DFT results

Q: What does r²SCAN+SOC give for tetragonal HfTi2Au (space group P4/mmm, no. 123)?
A: The DOS near EF (about ±0.2 eV) is 0.904 states/eV per atom and the mean Fermi speed is 2.201 10⁵ m/s.

Q: What does DFT-PBEsol give for rhombohedral Ta2Mo2C3 (space group R3m, no. 160)?
A: The DOS near EF (about ±0.2 eV) is 0.452 states/eV per atom.

Task: estimate the DFT-r2SCAN result for monoclinic CaAuInGa (space group C2/m, no. 12) (under an applied pressure of 4.5 GPa).
Answer: DOS near EF (about ±0.2 eV) 0.284 states/eV per atom

Task: estimate the BLYP result for tetragonal CdPdAu6 (space group I4/mmm, no. 139) (remark: doubtful).
Answer: DOS near EF (about ±0.2 eV) 0.325 states/eV per atom

Q: What does rSCAN give for antiperovskite tetracobalt nitride (+2% axial strain along [111] at fixed cross-section)?
A: The DOS near EF (about ±0.2 eV) is 0.905 states/eV per atom, the near-EF spin polarization is -78.32 % and the maximum local spin moment is 2.085 Bohr magnetons.
As measured, Co4N (Pm-3m) has an ordered moment of 1.43 μB (film, for Co, 300 K, XMCD).

Q: What does OFR2 give for tetragonal Ni4AuSn3 (space group P4/mmm, no. 123) (using the Ni4AuGa3 cell parameters)?
A: The DOS near EF (about ±0.2 eV) is 0.376 states/eV per atom.

Task: estimate the r²SCAN-L result for tetragonal TaNi2Cu (space group I4/mmm, no. 139) (using the HfNi2Cu cell parameters).
Answer: DOS near EF (about ±0.2 eV) 0.901 states/eV per atom, mean Fermi speed 1.625 10⁵ m/s and maximum local spin moment 0.003 Bohr magnetons

Task: estimate the HISS+SOC result for Ba2Ge3Si (space group P-6m2).
Answer: DOS near EF (about ±0.2 eV) 0.472 states/eV per atom

Q: What does DFT-PBEsol give for MgMoIr2 (space group P4/mmm)?
A: The DOS near EF (about ±0.2 eV) is 0.593 states/eV per atom, the mean Fermi speed is 5.703 10⁵ m/s, the G_VRH is 121.3 GPa, the Young's modulus (Voigt–Reuss–Hill average) is 304.6 GPa, the second-order elastic constant C11 is 434.1 GPa and the second-order elastic constant C12 is 81.42 GPa.

Task: estimate the DFT (LDA) result for tetragonal HgHf2Ti (space group P4/mmm, no. 123) (remark: doubtful).
Answer: DOS near EF (about ±0.2 eV) 0.882 states/eV per atom

Q: What does r²SCAN+SOC give for trigonal ordered Sn0.5Ge0.5Pb3 (space group P3m1, no. 156)?
A: The DOS near EF (about ±0.2 eV) is 0.248 states/eV per atom.

Task: estimate the DFT-r2SCAN result for hcp iridium (space group P6_3/mmc, no. 194).
Answer: DOS near EF (about ±0.2 eV) 1.156 states/eV per atom, G_VRH 153.6 GPa, Young's modulus (Voigt–Reuss–Hill average) 405.6 GPa, second-order elastic constant C11 643.4 GPa, second-order elastic constant C12 220.5 GPa and second-order elastic constant C13 253.0 GPa
As measured, Ir (fcc, Fm-3m) has a shear modulus of 210 GPa and a Young's modulus of 515 GPa.